Crystal & Space group & Case & Theory & Remark & Result & experiment \\
\hline
RhTa & Pmma & - & DFT-PBEsol & - & density of states within about 0.4 eV of the Fermi level 0.807 states/eV per atom; shear modulus (Hill average) 84.10 GPa; Young's modulus (Hill average) 227.8 GPa; highest zone-centre vibration of the computed cell 211.7 cm⁻¹; Poisson's ratio (Hill average) 0.354; longitudinal speed of sound in a polycrystal 4.932 km/s & - \\
AlN$_{2}$Nb$_{3}$ & P6$_{3}$/mmc & - & PBEsol+DMFT & - & largest lasting moment of a d shell in the paramagnet 0.105 μB; largest instantaneous moment of a d shell 1.694 μB; mass enhancement of the quasiparticles 1.100 & - \\
Fe$_{2}$NiPt$_{2}$Rh$_{3}$ & Pmm2 & - & MACE-MPA-0 (machine-learned potential) & - & volume 14 Å³ per atom & - \\
Hf2N2BrI & Pmm2 & - & B1WC & - & calculated band gap 2.7 eV & - \\
Ca$_{4}$STe$_{3}$ & Pm$\bar{3}$m & - & DFT-PBEsol & - & formation energy -1.7 eV per atom & - \\
Ba$_{2}$BiO$_{6}$Ta & C2/m & - & hybrid DFT (HSE06) & - & calculated smallest direct gap 3.591 eV & Ba2BiO6Ta (R-3): band gap = 3.2 eV (film, 40 nm, optical absorption) \\
BeMg$_{3}$S$_{3}$Te & Amm2 & - & DFT-PBEsol & - & bulk modulus 57 GPa & - \\
BrCuINa & P3m1 & on the lattice of AgCuBrI & GW (G0W0 from HSE06) & - & calculated smallest direct gap 3.468 eV & - \\
Al$_{2}$As$_{7}$Ga$_{4}$In & R3m & - & MACE-MPA-0 (machine-learned potential) & - & formation energy -0.4 eV per atom & - \\
HfNi$_{4}$S$_{4}$ & I$\bar{4}$2m & -0.5% biaxial strain in the (110) plane & DFT-PBEsol & - & volume 16 Å³ per atom & - \\
C5H5BO4 & P21/c & -2.4% biaxial strain in the (001) plane & r²SCAN+D3(BJ) & - & hole mass (harmonic mean over directions) 2.177 m_e & - \\
N$_{2}$TaW & P$\bar{3}$m1 & - & WC & - & density of states within about 0.4 eV of the Fermi level 0.360 states/eV per atom & - \\
Ti5Zn2 & C2/m & - & DFT (r2SCAN) & - & density 5.466 g/cm³; mean distance to the nearest neighbour 2.760 Å; lattice constant a 9.347 Å; lattice constant b 3.801 Å; lattice constant c 6.375 Å; β of the conventional cell 96.94 ° & - \\
Br$_{4}$CdNa$_{2}$ & Cmmm & -1.5% uniaxial strain along [001] & SevenNet-l3i5 (machine-learned potential) & - & energy relative to the unstrained cell 0.589 meV/atom; uniaxial stress, positive in tension -0.410 GPa & - \\
AgF$_{6}$Tc & R$\bar{3}$ & - & DFT-PBEsol & doubtful: the average over energy may be far from the value at the Fermi level itself, and can even change the other way & density of states within about 0.2 eV of the Fermi level 1.731 states/eV per atom & - \\
PbZn3SeTe3 & Amm2 & - & DFT (r2SCAN) & - & formation energy -0.4 eV per atom & - \\
IrRu$_{3}$ & P3m1 & -3.6% biaxial strain in the (0001) plane, other dimensions held & DFT-PBEsol & - & density of states within about 0.4 eV of the Fermi level 0.747 states/eV per atom; energy relative to the unstrained cell 110.1 meV/atom; mean in-plane stress, positive in tension -39.59 GPa & - \\
H$_{2}$SSe$_{3}$V$_{2}$ & Cm & - & PET-OMAD-S+D3(BJ) (machine-learned potential) & - & bulk modulus 75 GPa & - \\
stibnite antimony sulfide & - & - & MGGAC & - & onset of strong absorption (10 per μm) 2.092 eV; reflectance at 589 nm 40.19 %; refractive index at 589 nm 4.403; extinction coefficient at 589 nm 0.503; refractive index at 193 nm 1.225; extinction coefficient at 193 nm 2.033 & refractive index = 4.46 (stibnite, at 589.3 nm, 293 K) \\
kyanite (Al$_{2}$O$_{5}$Si) & - & +3% uniaxial strain along [010] & evGW0@r²SCAN & - & calculated smallest direct gap 8.960 eV & unstrained Al2O5Si (kyanite, P-1): band gap = 9.4 eV (300 K, normal-incidence specular reflectance) \\
Co$_{4}$IrTa & F$\bar{4}$3m & +1.5% biaxial strain in the (001) plane, other dimensions held & PBEsol+DMFT & - & largest lasting moment of a d shell in the paramagnet 0.580 μB; largest instantaneous moment of a d shell 1.540 μB; mass enhancement of the quasiparticles 1.780 & - \\
Nb$_{4}$V & I4/m & - & optB88-vdW & - & density of states within about 0.2 eV of the Fermi level 1.605 states/eV per atom & - \\
Cs$_{2}$FNbO$_{3}$ & I4mm & - & DSH & - & calculated band gap 4.4 eV & - \\
montroydite (mercury(II) oxide) & Pnma & -2.4% biaxial strain in the (010) plane, other dimensions held & DFT (LDA) & doubtful: it relaxed to a cell whose proportions differ from the given one's by over 8% & mean electron effective mass 0.50 electron masses & - \\